Simulation summary

| crystal | symmetry | case | method | remark | result | experimental value |
|---|---|---|---|---|---|---|
| TaHfN2 | Amm2, no. 38 | neutral vacant N site (site 2 of 2), 36 atoms per supercell | DFT (r2SCAN) | - | density of states within about 0.4 eV of the Fermi energy 0.320 states/eV per atom | - |
| HfSiO4 | Cmmm | (010) surface, 13.0 Å film | DFT-LDA | - | electron affinity (EA) 6.15 eV | - |
| (010) SnSi2 surface | Imm2, no. 44 | 12.4-Å-thick slab passivated with hydrogen | WC | doubtful: it includes the strain energy of another functional's geometry | surface formation energy with respect to the bulk and H2 molecules 0.234 J/m2 | - |
| TaTiGe2Si2 | F222, no. 22 | - | DFT (PBEsol) | - | density of states within about 0.2 eV of the Fermi energy 0.284 states/eV per atom; G_VRH 114.2 GPa; E_Hill 277.5 GPa; VRH Poisson's ratio 0.215; speed of sound (longitudinal, polycrystalline) 6.263 km s⁻¹; transverse elastic wave velocity in the polycrystal 3.772 km s⁻¹ | - |
| (100) Rh2NdSi2 surface | I4/mmm, no. 139 | thickness t = 8.0 Å | DFT (PBEsol) | - | density of states within about 0.2 eV of the Fermi energy 0.538 states/eV per atom | - |
| WMoPb4O10 | Cm, no. 8 | - | DFT (PBE) | - | volume 18.7 Å3/atom | - |
| Al2GaScO6 | R3, no. 146 | - | SevenNet-l3i5 (machine-learned potential) | - | elastic stiffness constant C44 85.20 GPa; VRH Poisson's ratio 0.294; speed of sound (longitudinal, polycrystalline) 8.547 km s⁻¹; transverse elastic wave velocity in the polycrystal 4.615 km s⁻¹; Debye temperature from elastic constants 715.7 K | - |
| Ni2LaGe2 | I4/mmm, no. 139 | - | DFT (r2SCAN) | - | lattice parameter a 4.186 Å; cell parameter along the c axis 9.874 Å; density 7.708 g/cm³; avg. NN distance rNN 2.547 Å; shortest nearest-neighbor distance 2.375 Å | a = 4.186, c = 9.904 Å (ThCr2Si2-type body-centred tetragonal, 300 K, powder XRD) |